First-principles data

Task: estimate the TASK result for the (010) surface of Sr5N2S2 (space group C2/m) (9.7 Å film).
Answer: calculated direct band gap 2.163 eV

Q: What does r2SCAN give for a film with its surfaces parallel to the (110) planes of AuY2Mg (with a thickness of about 8 Å)?
A: The calculated band gap is 0.0 eV.

Q: What does PBEsol give for the (100) surface of SrMg2PtGe (space group I4mm) (8.8 Å film)?
A: The work function is 3.5 eV.

Task: estimate the LDA+SOC result for Bi_Si in PdHfSi (space group Pnma, orthorhombic) (1 in every 8 substituted).
Answer: substitution energy E_sub 2.7 eV

Task: estimate the vdW-DF2 result for the Co2NbTa (010) surface (space group P2_1/m, monoclinic) (7.8 Å thin film) (remark: doubtful: it includes the strain energy of another functional's geometry).
Answer: specific surface energy 2.3 J/m^2

Q: What does r2SCAN give for Pd_Au (next to 4 Al and 9 Au) in Al5Au7 (space group C2/m, monoclinic) (1 in every 21 substituted)?
A: The length of lattice vector a is 13.49 Å, the cell length b is 3.281 Å, the lattice constant c is 10.39 Å, the mean distance between the dopant and its 13 nearest neighbours is 2.911 Å and the change in average atomic volume is -0.885 %.

Task: estimate the r2SCAN result for CdZn3S3Te (space group R3m).
Answer: calculated largest gap near E_F 1.454 eV and calculated HOMO-LUMO gap 1.454 eV

Task: estimate the HSE06 result for the Zn5Zr4Ca (110) surface (space group P4/mmm, tetragonal) (9.5 Å thin film).
Answer: density of electronic states g(E) within roughly 0.2 eV on either side of the Fermi level 0.550 states/eV per atom

Task: estimate the r2SCAN result for the (010) surface of LaFe2C2 (space group Fddd) (8.5 Å film).
Answer: work function 3.2 eV

Task: estimate the PET-MAD-S 1.6+D3(BJ) (machine-learned potential) result for Al4Sc4GaYN10 (space group C2, monoclinic).
Answer: heat of formation -1.7 eV/atom

Task: estimate the r2SCAN result for the GaZnAu4Sc2 (11-20) surface (space group R-3m, rhombohedral) (4.6 Å thin film).
Answer: average distance from each atom to its closest neighbor 2.683 Å, slab thickness between the outermost nuclei 2.935 Å and shortest interatomic distance d_min 2.649 Å

Task: estimate the r2SCAN result for Sb_Te in Ge7S2Se4Te (space group R3m, rhombohedral) (1 in every 4 substituted).
Answer: substitution energy E_sub 0.6 eV

Measurements on undoped MoMgBa2O6 (Fm-3m) find a band gap of 2.7 eV (powder, diffuse reflectance).
Task: estimate the HSE06 result for Zn_Mg in double perovskite MoMgBa2O6 (1 in every 4 substituted).
Answer: calculated largest gap near E_F 3.475 eV and calculated HOMO-LUMO gap 3.475 eV

Q: What does TM give for K2TeI4 (space group I4/mmm, tetragonal)?
A: The calculated band gap is 1.5 eV.

Q: What does MS1 give for Ag3Au2 (space group C2/m, monoclinic)?
A: The density of electronic states g(E) within roughly 0.2 eV on either side of the Fermi level is 0.259 states/eV per atom.

Task: estimate the revTPSS result for neutral V_O (next to 2 Ru) in WRuO5 (space group Pmma, orthorhombic) (cell size N_atoms = 28).
Answer: density of electronic states g(E) within roughly 0.4 eV on either side of the Fermi level 0.348 states/eV per atom

Task: estimate the LDA result for Al2TaNbO8 (space group P2).
Answer: calculated band gap 3.1 eV

Q: What does AM05 give for a neutral I vacancy (6-fold site) in CsLiI2 (space group P4/nmm) (64-atom cell, from the pure elements) (remark: doubtful: it includes the strain energy of another functional's geometry)?
A: The E_form is 4.1 eV.

Q: What does PBEsol give for Al3ReU2 (space group P6_3/mmc, hexagonal)?
A: The density of electronic states g(E) within roughly 0.4 eV on either side of the Fermi level is 1.585 states/eV per atom, the spin polarization near E_F is 41.23 %, the maximum zone-centre vibrational frequency of the computational cell is 492.0 cm⁻¹ and the maximum atom-resolved spin moment is 1.681 μ_B.

Q: What does WC give for the (110) surface of Zr2PdGa (space group P4/mmm) (8.5 Å film) (remark: doubtful: it includes the strain energy of another functional's geometry)?
A: The specific surface energy is 1.7 J/m^2.

Q: What does SCAN+rVV10 give for the (001) surface of Ti3Ta2C4 (space group C2/m) (19.6 Å film)?
A: The density of electronic states g(E) within roughly 0.2 eV on either side of the Fermi level is 0.413 states/eV per atom.

Task: estimate the r2SCAN result for Br_F (3-fold site) in Cd2KF5 (space group Immm, orthorhombic) (1 in every 20 substituted).
Answer: substitution energy E_sub 2.9 eV

Task: estimate the PET-OMat-S+D3(BJ) (machine-learned potential) result for Bi2ZnSrCa (space group Cmc2_1, orthorhombic).
Answer: θ_D^el 175.9 K

Task: estimate the r2SCAN+rVV10 result for the Sn4AgAuNi2 (010) surface (space group C2/m, monoclinic) (6.1 Å thin film).
Answer: specific surface energy 1.2 J/m^2